Calculations on a two-dimensional (2D) nanosheet of rhombohedral Bi$_{2}$Te$_{3}$ [R$\bar{3}$m, #166] (1 ML) with HSE06@PBE yield a calculated band gap of 1.50 eV. As measured, Bi2Te3 (R-3m) has a band gap of 0.1 eV (film, 2 layers, Scanning tunnelling spectroscopy).

With r²SCAN, we obtain for Pb4TeSSe2(110) surface [P4mm, tetragonal] (6.1 Å film) an electron affinity of 3.06 eV.

Calculations on the (100) surface of monoclinic Na$_{3}$WMo$_{2}$O$_{6}$ [C2/m, #12] (15.2 Å thick) with r2SCAN+D3(BJ)-ATM yield a calculated band gap of 0.00 eV.

With HSE06@PBE, we obtain for Cd2SnO4 [Pbam] a calculated widest gap near the Fermi level of 1.984 eV and a calculated gap between filled and empty levels of 1.984 eV.

With HSE, we obtain for trigonal Ga$_{2}$Al$_{4}$PAs$_{5}$ [P3m1, #156] a calculated widest gap near the Fermi level of 1.941 eV and a calculated gap between filled and empty levels of 1.941 eV.

Calculations on a $\mathrm{Ba_{Sr}}$ center in tetragonal SrAu$_{2}$O$_{4}$ [I4$_{1}$/a, #88] (1 out of 4) with r²SCAN yield a lattice constant a of 6.280 Å, a lattice constant c of 10.24 Å, a mean distance from the doped site to its 8 nearest neighbours of 2.730 Å and a change in volume per atom of 2.236 %.

Calculations on a sheet of Cu2TeS2Se2 [Fmm2] (1 layer) with PBE+D3(BJ) (remark: doubtful) yield an ionization potential of 5.23 eV.

Calculations on rock-salt BaS with GLLB-SC yield a calculated smallest direct gap of 4.391 eV. Experiment gives it a smallest direct gap of 3.94 eV (NaCl type, single crystal, 2 K, direct gap at X point).

With SevenNet-l3i5 (machine-learned potential), we obtain for orthorhombic MoSi$_{2}$C$_{3}$ [Imm2, #44] a formation energy of 0.16 eV/atom.

With r²SCAN, we obtain for a two-dimensional (2D) nanosheet of monoclinic Sn$_{3}$S$_{2}$Se$_{4}$ [C2/m, #12] (2L) a calculated band gap of 1.15 eV.

With rev-vdW-DF2, we obtain for a two-dimensional (2D) nanosheet of monoclinic Pb$_{2}$SnGeS$_{4}$ [Pm, #6] (1 ML) (remark: doubtful) an electron affinity of 2.88 eV.

Calculations on a $\mathrm{Al_{Zr}}^{0}$ center (14-fold site) in B82-Zr$_{2}$Al [P6$_{3}$/mmc, #194] (36-atom supercell) with GGA-PBEsol yield a density of states within about 0.4 eV of the Fermi level of 0.823 states/eV per atom.

With GGA-PBE, we obtain for a neutral Se interstitial in Cu3VSe4 [P-43m] (32-atom cell) a calculated widest gap near the Fermi level of 0.507 eV and a calculated gap between filled and empty levels of 0.507 eV.

Calculations on RuNiSi2 [Pmn21] with PW91 (remark: doubtful: it includes the strain energy of another functional's geometry) yield a formation energy of -0.56 eV/atom.

Calculations on orthorhombic In$_{3}$GaAs$_{3}$P [Amm2, #38] with GGA-PBEsol yield a mean distance from As to its 4 nearest neighbours of 2.585 Å.

Calculations on hexagonal ZrN [P6$_{3}$/mmc, #194] with GGA-PBE (remark: doubtful) yield a mean Fermi velocity of 4.635 10⁵ m/s.

With rSCAN, we obtain for monoclinic Mg$_{2}$TiSiO$_{6}$ [Cm, #8] (remark: doubtful: it includes the strain energy of another functional's geometry) an energy of mixing from MgSiO3 and MgTiO3 in the C2/m structure of 32.04 meV/atom.

Calculations on monoclinic TaMoGe2Si2 [No. 12] with SevenNet-l3i5 (machine-learned potential) yield a formation energy of -0.28 eV/atom.

With HSE06@PBE, we obtain for the (11$\bar{2}$0) surface of rhombohedral Ga$_{2}$O$_{3}$ [R$\bar{3}$, #148] (7.6 Å thick) an electron affinity of 5.48 eV. In experiments on Ga2O3 (C2/m), the electron affinity is 4 eV.

With r2SCAN+D3(BJ)-ATM, we obtain for monoclinic YNbO$_{4}$ [P2$_{1}$, #4] a formation energy of -3.39 eV/atom.

Calculations on the (100) surface of orthorhombic In$_{5}$P$_{4}$As [Imm2, #44] (6.4 Å thick) with RPBE yield an ionization potential of 4.95 eV.

Calculations on trigonal In$_{2}$TeS [P3m1, #156] with PET-OMat-S+D3(BJ) (machine-learned potential) yield a shear modulus (Hill average) of 13.75 GPa, a Young's modulus (Hill average) of 35.42 GPa, an elastic constant C11 of 59.03 GPa, an elastic constant C12 of 22.62 GPa, an elastic constant C13 of 14.67 GPa and an elastic constant C33 of 37.74 GPa.

Calculations on monoclinic Ti$_{3}$F$_{6}$Br$_{4}$Cl$_{2}$ [C2/m, #12] with PBE+D3(BJ) yield a formation energy of -2.37 eV/atom.

Calculations on tetragonal Hf$_{2}$RuNi [P4/mmm, #123] with GGA-PBE yield a bulk modulus of 172 GPa.

With GGA-PBE, we obtain for monoclinic Sn$_{3}$GeSi$_{2}$N$_{8}$ [Pm, #6] a lattice constant a of 8.124 Å, a lattice constant b of 3.198 Å, a lattice constant c of 8.365 Å, a density of 5.162 g/cm³, a mean distance to the nearest neighbour of 1.855 Å and a β of the conventional cell of 117.9 °.

With r²SCAN, we obtain for a $\mathrm{Se_{Sb}}$ center (next to 1 Al and 3 Ga) in trigonal GaAl$_{2}$AsSb$_{2}$ [P3m1, #156] (1 out of 8) (remark: doubtful) a net spin moment of the cell of 0.002 μB and a largest spin moment on one atom of 0.000 μB.

With r²SCAN, we obtain for tetragonal LaNi$_{2}$P$_{2}$ [I4/mmm, #139] a density of states within about 0.4 eV of the Fermi level of 0.446 states/eV per atom.

Calculations on Mg4AgAu3 [Im-3m] with GGA-PBEsol yield a density of 9.546 g/cm³, a mean distance to the nearest neighbour of 2.822 Å, a lattice constant a of 6.518 Å, a mean distance from Au to its 8 nearest neighbours of 2.822 Å and a mean distance from Ag to its 8 nearest neighbours of 2.822 Å.

With PBE+D3(BJ), we obtain for monoclinic W$_{2}$Re$_{2}$S$_{4}$Te$_{3}$Se [Pm, #6] a volume of 20.0 Å³/atom.

Calculations on the (11$\bar{2}$0) surface of hexagonal NbMoB$_{4}$ [P6/mmm, #191] (9.2 Å thick) with GGA-PBEsol yield a surface energy of 2.72 J/m2.

With PBE+D3(BJ), we obtain for F substituting for S in WMoO2S2 [P-6m2] (1 in 8) a lattice constant a of 2.952 Å, a lattice constant c of 11.11 Å, a mean distance from the doped site to its 3 nearest neighbours of 2.229 Å and a change in volume per atom of -2.516 %.

With revPBE, we obtain for the (11$\bar{2}$0) surface of wurtzite AlN [P6$_{3}$mc, #186] (4.7 Å thick) an ionization potential of 5.25 eV. Experiment gives AlN (P63mc) an ionisation energy of 9.5 eV (air-exposed epitaxial film, unchanged after sputter and anneal, synchrotron ARUPS).